Simulation summary

tetragonal AgTlI2 (space group I4/mcm) (under biaxial strain of +0.5% in the (001) plane) was studied in DFT (PBEsol), where its lattice constant a equals 8.247 Å, its lattice constant c equals 7.539 Å, its density equals 7.333 g/cm³, its mean distance to the nearest neighbour equals 3.011 Å, its shortest distance from I to its first shell of neighbours equals 2.827 Å and its longest distance from I to its first shell of neighbours equals 2.827 Å. In the lab, unstrained AgTlI2 (I4/mcm) shows a = 8.35, c = 7.66 Å (300 K, X-ray diffraction).
GeBiSbTe4 (space group R-3m) was studied in rVV10, where its lattice constant a equals 4.396 Å, its lattice constant c equals 83.40 Å, its density equals 6.523 g/cm³, its mean distance to the nearest neighbour equals 3.071 Å, its shortest distance from Te to its first shell of neighbours equals 3.058 Å and its longest distance from Te to its first shell of neighbours equals 3.315 Å.
cubic Mg3ZnO4 (space group Pm-3m) (uniaxial strain ε = +2.4% along [111]) was studied in DFT (PBEsol), where its lattice constant a equals 4.250 Å, its density equals 4.378 g/cm³, its mean distance to the nearest neighbour equals 2.125 Å, its shortest distance from O to its first shell of neighbours equals 2.125 Å, its longest distance from O to its first shell of neighbours equals 2.125 Å and its mean transverse strain equals -0.430 %.
NdNiPdAl3 (space group P63/mmc) (-0.5% biaxial strain in the (0001) plane) was studied in DFT (PBEsol), where its lattice constant a equals 5.330 Å, its lattice constant c equals 8.180 Å, its density equals 6.441 g/cm³, its mean distance to the nearest neighbour equals 2.645 Å, its shortest distance from Ni to its first shell of neighbours equals 2.559 Å and its longest distance from Ni to its first shell of neighbours equals 2.559 Å.
monoclinic Ba2LaNbO6 (space group C2/m) (uniaxial strain ε = +1.5% along [001]) was studied in DFT (PBE), where its lattice constant a equals 10.62 Å, its lattice constant b equals 6.096 Å, its lattice constant c equals 6.296 Å, its density equals 6.032 g/cm³, its mean distance to the nearest neighbour equals 2.205 Å and its shortest distance from Ba to its first shell of neighbours equals 2.747 Å.
tetragonal HfZr2NbO8 (space group P-4m2) (under biaxial strain of -2% in the (110) plane) was studied in DFT (PBEsol), where its lattice constant a equals 3.547 Å, its lattice constant c equals 10.02 Å, its density equals 7.669 g/cm³, its mean distance to the nearest neighbour equals 2.063 Å, its shortest distance from Zr to its first shell of neighbours equals 2.072 Å and its longest distance from Zr to its first shell of neighbours equals 2.074 Å.
monoclinic CaHfMn4Si4 (space group C2/m) was studied in DFT (PBEsol), where its lattice constant a equals 10.82 Å, its lattice constant b equals 3.837 Å, its lattice constant c equals 7.443 Å, its density equals 6.294 g/cm³, its mean distance to the nearest neighbour equals 2.417 Å and its β of the conventional cell equals 109.9 °.
tetragonal Sr2HfSnO6 (space group I4/m) was studied in DFT (PBEsol), where its lattice constant a equals 5.698 Å, its lattice constant c equals 8.220 Å, its density equals 7.072 g/cm³ and its mean distance to the nearest neighbour equals 2.164 Å.
Mn3OF5 (space group P-1) (+4.5% biaxial strain in the (001) plane) was studied in DFT (PBEsol) (remark: not the ground state), where its lattice constant a equals 5.979 Å, its lattice constant b equals 6.006 Å, its lattice constant c equals 7.462 Å, its density equals 4.008 g/cm³, its mean distance to the nearest neighbour equals 2.013 Å and its shortest distance from O to its first shell of neighbours equals 1.901 Å.
trigonal SrMnZnF6 (space group P-31c) was studied in PBE+U, where its lattice constant a equals 5.519 Å and its lattice constant c equals 10.49 Å.
Within DFT (PBE), tetragonal Bi2ScAlO6 (space group P4/mmm) (under 6 GPa pressure) is found to have a lattice constant a of 3.922 Å, a lattice constant c of 7.699 Å, a density of 8.215 g/cm³, a mean distance to the nearest neighbour of 2.060 Å, a shortest distance from Bi to its first shell of neighbours of 2.702 Å and a longest distance from Bi to its first shell of neighbours of 2.795 Å.
tetragonal Hg5STe4 (space group I4/mmm) (under 1.5 GPa pressure) was studied in DFT (PBE), where its lattice constant a equals 4.238 Å, its lattice constant c equals 30.14 Å, its density equals 9.480 g/cm³, its mean distance to the nearest neighbour equals 2.876 Å and its mean distance from the Hg site to its 6 nearest neighbours equals 3.005 Å.
In5GaP6 (space group P3m1) (+0.75% uniaxial strain along [0001]) was studied in DFT (PBEsol), where its lattice constant a equals 4.099 Å, its lattice constant c equals 20.29 Å, its density equals 4.666 g/cm³, its mean distance to the nearest neighbour equals 2.497 Å, its shortest distance from Ga to its first shell of neighbours equals 2.362 Å and its longest distance from Ga to its first shell of neighbours equals 2.469 Å.
Within DFT (PBEsol), rhombohedral Au2CuSn3 (space group R-3c) (under 3 GPa pressure) is found to have a lattice constant a of 7.353 Å, a lattice constant c of 15.84 Å, a density of 10.93 g/cm³, a mean distance to the nearest neighbour of 2.661 Å, a shortest distance from Cu to its first shell of neighbours of 2.580 Å and a longest distance from Cu to its first shell of neighbours of 2.770 Å.
monoclinic HfZrTi2Si4 (space group Pm) (under biaxial strain of -0.5% in the (001) plane) was studied in DFT (PBE), where its lattice constant a equals 5.137 Å, its lattice constant b equals 3.700 Å, its lattice constant c equals 6.812 Å, its density equals 6.129 g/cm³, its mean distance to the nearest neighbour equals 2.536 Å and its shortest distance from Hf to its first shell of neighbours equals 2.657 Å.
Sn2HfTiO6 (space group Amm2) (-2.4% uniaxial strain along [001]) was studied in DFT (PBEsol), where its lattice constant a equals 7.864 Å, its lattice constant b equals 5.766 Å, its lattice constant c equals 5.785 Å, its density equals 7.088 g/cm³, its mean distance to the nearest neighbour equals 1.969 Å and its shortest distance from O to its first shell of neighbours equals 1.832 Å.
cubic Ti4Co7Ge6 (space group Im-3m) was studied in DFT (PBEsol), where its lattice constant a equals 7.570 Å, its density equals 7.960 g/cm³ and its mean distance to the nearest neighbour equals 2.439 Å.
orthorhombic Ag3In3Au2 (space group Pmm2) (under 4 GPa pressure) was studied in DFT (PBE), where its lattice constant a equals 4.604 Å, its lattice constant b equals 6.456 Å, its lattice constant c equals 5.163 Å, its density equals 11.49 g/cm³, its mean distance to the nearest neighbour equals 2.896 Å and its mean distance from the Au site to its first shell of neighbours equals 2.961 Å.
Within DFT (r2SCAN), Zn3S2Se (space group I-4m2) (-1% biaxial strain in the (001) plane) is found to have a lattice constant a of 3.836 Å, a lattice constant c of 16.63 Å, a density of 4.604 g/cm³, a mean distance to the nearest neighbour of 2.353 Å, a shortest distance from Zn to its first shell of neighbours of 2.338 Å and a longest distance from Zn to its first shell of neighbours of 2.424 Å.
Within PBE+D3(BJ), monoclinic HfTiI8 (space group P2) (uniaxial strain ε = +1% along [010]) is found to have a lattice constant a of 6.884 Å, a lattice constant b of 8.322 Å, a lattice constant c of 7.036 Å, a density of 5.375 g/cm³, a mean distance to the nearest neighbour of 2.712 Å and a shortest distance from I to its first shell of neighbours of 2.583 Å.
Within DFT (PBEsol), trigonal CSi2 (space group P-3m1) (uniaxial strain ε = +1.5% along [11-20]) is found to have a lattice constant a of 3.210 Å, a lattice constant c of 8.589 Å, a density of 2.934 g/cm³, a mean distance to the nearest neighbour of 1.910 Å, a shortest distance from C to its first shell of neighbours of 1.893 Å and a longest distance from C to its first shell of neighbours of 1.955 Å.
Within DFT (PBEsol), Mg4SSeTe2 (space group P-42m) is found to have a lattice constant a of 6.130 Å, a lattice constant c of 6.071 Å, a density of 3.374 g/cm³, a mean distance to the nearest neighbour of 2.573 Å, a shortest distance from Mg to its first shell of neighbours of 2.496 Å and a longest distance from Mg to its first shell of neighbours of 2.752 Å.
monoclinic HfVO4 (space group P21) was studied in DFT (PBE), where its lattice constant a equals 5.591 Å, its lattice constant b equals 4.742 Å, its lattice constant c equals 5.628 Å, its density equals 7.127 g/cm³, its mean distance to the nearest neighbour equals 1.924 Å and its β of the conventional cell equals 113.6 °.
trigonal AlB5N6 (space group P3m1) (uniaxial strain ε = -2% along [1-100]) was studied in DFT (PBE), where its lattice constant a equals 2.617 Å, its lattice constant c equals 13.23 Å, its density equals 3.454 g/cm³, its mean distance to the nearest neighbour equals 1.580 Å, its shortest distance from Al to its first shell of neighbours equals 1.735 Å and its longest distance from Al to its first shell of neighbours equals 1.910 Å.
Within PBE+D3(BJ), monoclinic WMoS2Se2 (space group Cm) (under biaxial strain of +1% in the (100) plane) is found to have a lattice constant a of 25.40 Å, a lattice constant b of 3.245 Å, a lattice constant c of 5.617 Å, a density of 7.371 g/cm³, a mean distance to the nearest neighbour of 2.452 Å and a shortest distance from Mo to its first shell of neighbours of 2.411 Å.
orthorhombic iron monoboride (space group Pnma) (uniaxial strain ε = +0.5% along [001]) was studied in DFT (PBEsol), where its lattice constant a equals 5.309 Å, its lattice constant b equals 2.935 Å, its lattice constant c equals 3.978 Å, its density equals 7.144 g/cm³, its mean distance to the nearest neighbour equals 1.954 Å and its shortest distance from Fe to its first shell of neighbours equals 2.116 Å. In experiments on FeB (Pnma), a = 5.505 Å (powder XRD, on the paper's own axes). In experiments on unstrained FeB (Pnma), the density is 6.75 g/cm³.
Eu2Fe15Al2C3 (space group R-3m) was studied in PBE+U, where its lattice constant a equals 8.744 Å and its lattice constant c equals 12.55 Å.
Sn2Si3 (space group C2/m) was studied in DFT (r2SCAN), where its lattice constant a equals 21.39 Å, its lattice constant b equals 4.161 Å, its lattice constant c equals 5.908 Å, its density equals 4.220 g/cm³, its mean distance to the nearest neighbour equals 2.455 Å and its β of the conventional cell equals 105.7 °.
rhombohedral aluminum trifluoride was studied in DFT (PBEsol), where its lattice constant a equals 4.946 Å, its lattice constant c equals 12.51 Å, its density equals 3.157 g/cm³ and its mean distance to the nearest neighbour equals 1.808 Å. Experiment gives AlF3 (R-3c) a = 4.925, c = 12.448 Å (VF3 type) and a density of 3.1 g/cm³ (trigonal).
Within DFT (PBEsol), alpha-quartz-type GaAsO4 (space group P3121) is found to have a lattice constant a of 5.005 Å, a lattice constant c of 11.49 Å, a density of 4.169 g/cm³, a mean distance to the nearest neighbour of 1.729 Å, a shortest distance from Ga to its first shell of neighbours of 1.835 Å and a longest distance from Ga to its first shell of neighbours of 1.843 Å. Experiment gives it a = 4.993, c = 11.366 Å (293 K, diffraction) and a density of 4.2 g/cm³ (hexagonal, calculated from X-ray cell).
Within DFT (PBEsol), trigonal InGaAl2P4 (space group P3m1) (under biaxial strain of -1.5% in the (0001) plane) is found to have a lattice constant a of 3.863 Å, a lattice constant c of 13.03 Å, a density of 3.573 g/cm³, a mean distance to the nearest neighbour of 2.374 Å, a shortest distance from Al to its first shell of neighbours of 2.354 Å and a longest distance from Al to its first shell of neighbours of 2.372 Å.
elemental silicon-III (under 1.5 GPa pressure) was studied in DFT (PBE), where its lattice constant a equals 6.618 Å, its density equals 2.574 g/cm³, its mean distance to the nearest neighbour equals 2.342 Å, its shortest distance from Si to its first shell of neighbours equals 2.342 Å, its longest distance from Si to its first shell of neighbours equals 2.379 Å and its change in volume equals -1.977 %. Experiment gives Si (Si(III), cI16, Ia-3) a = 6.636 Å (metastable phase made under pressure). Experiment gives Si (Si-III (gamma), cubic, Ia-3) a density of 2.559 g/cm³ (metastable, after pressure release).